DFT results

Cu / GFN1-xTB (tight binding) / average volume per atom 14.0 Å^3/atom; vs experimental value: volume 11.60 Å³/atom (diffraction)
LaAuGe in No. 186, +1.6% [0001] uniaxial strain / r²SCAN / lattice parameter a 4.471 Å / lattice parameter c 8.346 Å / density ρ 9.389 g/cm^3 / mean nearest-neighbor separation 2.803 Å / minimum distance from Ge to its nearest neighbors 2.593 Å / longest Ge–neighbour distance in the first coordination sphere 2.593 Å; vs experimental value: unstrained LaAuGe (P63mc): a = 4.462, c = 8.161 Å (diffraction)
BaCuSF in No. 129 / PET-OMAD-S (machine-learned potential) (remark: without LO-TO splitting) / highest Γ-point phonon frequency 287 1/cm
Pd / PBE / electronic DOS in a window of about ±0.2 eV centered on the Fermi energy 2.258 states/eV per atom / mean Fermi velocity ⟨v_F⟩ 2.777 10⁵ m/s / direction-averaged ω_p 7.033 eV / (ρλ)_avg over directions 4.355 10⁻¹⁶ Ω m²; vs experimental value: plasma energy 6.5 eV (crystalline, Drude fit)
KNa3O2 in No. 224 / PET-OMAD-S (machine-learned potential) / compression modulus 43 GPa
Zn2SSe in No. 115 / SCAN / average volume per atom 20.9 Å^3/atom
Sc2SN in P4/mmm / LDA (remark: doubtful: the cell and its end members may not have kept one structure) / excess enthalpy over a mechanical mixture of Fm-3m ScS and Fm-3m ScN 304.8 meV/atom
cristobalite-like BPO4 / PBEsol / calculated energy band gap 7.34 eV
epsilon-TiH2 in No. 139, at p = 3 GPa / PBEsol / relative volume variation -1.927 %
CsCl-type LiAg in No. 221 / WC (remark: doubtful) / mean Fermi velocity ⟨v_F⟩ 8.984 10⁵ m/s
MgO, -1% (110) biaxial strain / PBEsol / calculated energy band gap 4.74 eV; vs experimental value: unstrained MgO (Fm-3m): band gap 7.83 eV
zinc-blende ZnO / HSE06@PBE / calculated energy band gap 2.46 eV; vs experimental value: band gap 3.27 eV (zinc blende)
wurtzite BeTe / GW (G₀W₀@PBEsol) / calculated minimum direct band gap 3.780 eV; vs experimental value: BeTe (zinc blende, F-43m): smallest direct gap 4.1 eV (300 K, optical reflection)
GaP / PBEsol on HSE06 bands + spin-orbit coupling / one-third of the trace of the electron mobility tensor at 300 K 280.0 cm2/V·s / isotropically averaged hole mobility (T = 300 K) 237.3 cm2/V·s; vs experimental value: electron mobility 200 cm²/(V s) (zincblende, 300 K), hole mobility 135 cm²/(V s) (295 K, Hall mobility)
IrNi in No. 164 / PET-OMat-S (machine-learned potential) (remark: without LO-TO splitting) / highest Γ-point phonon frequency 262 1/cm
SrSi2 in No. 166 / r²SCAN (remark: doubtful) / intraband plasma energy for polarisation parallel to the basal plane 1.600 eV
D03 Cu3Al, +2.4% (001) biaxial strain, out-of-plane dimension fixed / PBE / electronic DOS in a window of about ±0.2 eV centered on the Fermi energy 0.271 states/eV per atom / mean Fermi velocity ⟨v_F⟩ 11.79 10⁵ m/s
ScInN2 in No. 123, -3% (001) biaxial strain / PBEsol / lattice strain perpendicular to the (001) planes 2.624 %
In in I4/mmm, +1.5% shear strain between [001] and [100] / PBE (remark: doubtful: the k-mesh, or the interpolation on it, may be too coarse) / direction-averaged ω_p 10.08 eV / (ρλ)_avg over directions 7.504 10⁻¹⁶ Ω m²; vs experimental value: unstrained In (I4/mmm): plasma energy 10.9 eV (unrestricted Drude plus two-Lorentz fit)
Li2HCl in No. 123 / PBE+D3(BJ) (remark: doubtful: it includes the strain energy of another functional's geometry) / excess enthalpy over a mechanical mixture of Fm-3m LiCl and Fm-3m LiH 148.7 meV/atom
cubic VFeSb / PBEsol / compression modulus 179 GPa
B1 NaBr, at p = 1 GPa / GW (G₀W₀@PBE) / calculated minimum direct band gap 6.711 eV; vs experimental value: NaBr (Fm-3m) at ambient pressure: band gap 7.1 eV
Hf3ScB8 in No. 191 / PBEsol / ΔH_f -1.06 eV atom⁻¹
InGaN2 in P3m1 / GFN1-xTB (tight binding) / average volume per atom 15.0 Å^3/atom